Calculated properties

[r2SCAN] Mn3Cu2O8 [C2/m]: bulk modulus = 161 GPa
[r2SCAN] θ-CuGa2 [P4/mmm]: bulk modulus = 96 GPa
[r2SCAN] Al2Fe3Ge [P-3m1]: bulk modulus = 116 GPa
[r2SCAN] FeTi2Hf8Sb5 [I422]: bulk modulus = 129 GPa
[r²SCAN+rVV10] HfIn24As7Se24 [P1]: bulk modulus = 32 GPa
[r2SCAN] Gd2Ru3Al [P63/mmc]: bulk modulus = 138 GPa
[r2SCAN] Nb7Zr [R-3m]: bulk modulus = 158 GPa
[PBEsol] RuB2 [Pmmn]: bulk modulus = 305 GPa; vs experiment: bulk modulus 281 GPa (X-ray diffraction under pressure)
[r2SCAN] LiCoGa5 [P4/mbm]: bulk modulus = 85 GPa
[r2SCAN] Ti7GeO16 [Pc]: bulk modulus = 232 GPa
[r²SCAN+rVV10] BaTaS3 [P63/mmc]: bulk modulus = 59 GPa
[r2SCAN] Th2C2Se [C2/c]: bulk modulus = 102 GPa
[r2SCAN] MnHg7Cu16Ge8S32 [Cm]: bulk modulus = 76 GPa
[r²SCAN+U] SnTiO4 [Cmmm]: bulk modulus = 221 GPa
[r2SCAN] GaCa3N3 [P63/m]: bulk modulus = 87 GPa
[r2SCAN] hexagonal Y2O2S: bulk modulus = 127 GPa
[r2SCAN] Al2Pd5Pr [I4/mmm]: bulk modulus = 136 GPa
[r2SCAN] Bi7Ga16MoS32 [I4]: bulk modulus = 26 GPa
[r²SCAN+rVV10] GdTeI [Pmmn]: bulk modulus = 21 GPa
[r2SCAN] ordered Sn0.75Si0.25O2 [P3221]: bulk modulus = 20 GPa
[r2SCAN] Ni2CaGe2 [I4/mmm]: bulk modulus = 97 GPa
[r2SCAN] Mo2Nb3Ti4 [P-1]: bulk modulus = 157 GPa
[r2SCAN] Os3NbTa4 [Pmmm]: bulk modulus = 275 GPa
[r²SCAN+U] Ca3Co16VO32 [P1]: bulk modulus = 109 GPa
[r2SCAN] Rh2Y2Si [C2/c]: bulk modulus = 114 GPa
[r²SCAN+rVV10] RhTe2 [Pa-3]: bulk modulus = 109 GPa
[r²SCAN+rVV10] Bi2PbTeSe3 [P21/m]: bulk modulus = 37 GPa
[r²SCAN+rVV10] Ir2Sr3O7 [P2/c]: bulk modulus = 160 GPa; vs experiment: Ir2Sr3O7 (I4/mmm): bulk modulus 157 GPa (298 K, synchrotron powder XRD in diamond anvil cell)
[r2SCAN] Ga2ZnY3 [P-3m1]: bulk modulus = 70 GPa
[r²SCAN+rVV10] Ce3CuSi2 [Pnma]: bulk modulus = 55 GPa
[r²SCAN+rVV10] SnBiO2Cl [Cmcm]: bulk modulus = 63 GPa
[r2SCAN] TaLaCa2O6 [Pc]: bulk modulus = 140 GPa